{"formula": "chromium silicon telluride", "case": "atomically thin sheet, biaxial in-plane strain ε = +2%", "xc": "HSE06", "max. atomic spin moment m_s [μ_B]": 3.477}
{"formula": "Ca2LuVO6", "sg": "No. 14", "xc": "PBE+U", "max. atomic spin moment m_s [μ_B]": 0.000}
{"formula": "vanadium dioxide", "sg": "No. 87", "case": "external pressure of 10 GPa", "xc": "LDA", "max. atomic spin moment m_s [μ_B]": 1.090}
{"formula": "RbFe11O17", "sg": "No. 160", "xc": "r2SCAN", "max. atomic spin moment m_s [μ_B]": 4.090}
{"formula": "manganese phosphorus trisulfide", "sg": "No. 12", "experiment": "ordered moment 4.43 μB (for Mn, by neutron diffraction)", "xc": "rev-vdW-DF2", "max. atomic spin moment m_s [μ_B]": 4.156}
{"formula": "Sr3FeSi5O14", "sg": "P1", "xc": "PBE+U", "max. atomic spin moment m_s [μ_B]": 3.750}
{"formula": "Ni4TiSnO8", "sg": "No. 216", "xc": "RPBE", "remark": "not the ground state", "max. atomic spin moment m_s [μ_B]": 1.539}
{"formula": "Sr5Fe2Cr3O14", "sg": "No. 164", "xc": "r2SCAN", "max. atomic spin moment m_s [μ_B]": 3.950}
{"formula": "NaV2O5", "sg": "No. 59", "xc": "PBE0", "max. atomic spin moment m_s [μ_B]": 0.624}
{"formula": "Na4RuIrO6", "sg": "No. 5", "case": "external pressure of 6 GPa", "xc": "PBE", "max. atomic spin moment m_s [μ_B]": 1.506}
{"formula": "Mg2FeNb2O8", "sg": "No. 15", "xc": "PBE+U", "max. atomic spin moment m_s [μ_B]": 3.750}
{"formula": "KMn11O17", "sg": "No. 160", "xc": "PBE+U", "max. atomic spin moment m_s [μ_B]": 4.540}
{"formula": "TiCrN2", "sg": "No. 187", "case": "external pressure of 4 GPa", "xc": "LDA", "remark": "doubtful: differences from other cells or methods may come from unequal k-meshes, smearings or other settings", "max. atomic spin moment m_s [μ_B]": 0.420}
{"formula": "TiAlI6", "sg": "No. 146", "xc": "rVV10", "max. atomic spin moment m_s [μ_B]": 0.797}
{"formula": "FeC2N2O2", "sg": "No. 12", "xc": "rev-vdW-DF2", "max. atomic spin moment m_s [μ_B]": 3.521}
{"formula": "Sr2BiCrO5", "sg": "Ima2", "xc": "r2SCAN", "max. atomic spin moment m_s [μ_B]": 2.870}
{"formula": "Cs3MoF6", "sg": "No. 225", "case": "external pressure of 15 GPa", "xc": "vdW-DF-cx", "max. atomic spin moment m_s [μ_B]": 2.399}
{"formula": "MgMn4O9", "sg": "P4/n", "xc": "r2SCAN", "max. atomic spin moment m_s [μ_B]": 3.480}
{"formula": "CaMnGe2O7", "sg": "Ama2", "xc": "PBE+U", "max. atomic spin moment m_s [μ_B]": 2.820}
{"formula": "CdMnZnTe3", "sg": "Imm2", "xc": "r2SCAN", "max. atomic spin moment m_s [μ_B]": 4.277}
{"formula": "InVO2", "sg": "No. 227", "xc": "PBE+U", "max. atomic spin moment m_s [μ_B]": 1.980}
{"formula": "VFeP2S6", "sg": "No. 5", "case": "external pressure of 3 GPa", "xc": "HSE06", "max. atomic spin moment m_s [μ_B]": 3.416}
{"formula": "BaMnSb2", "sg": "No. 139", "experiment": "ordered moment 3.95 μB (for Mn, at 4 K, by neutron diffraction, on a single crystal)", "xc": "PBEsol", "max. atomic spin moment m_s [μ_B]": 3.621}
{"formula": "MnCo2Cr2O8", "sg": "No. 12", "xc": "PBE+U", "max. atomic spin moment m_s [μ_B]": 3.120}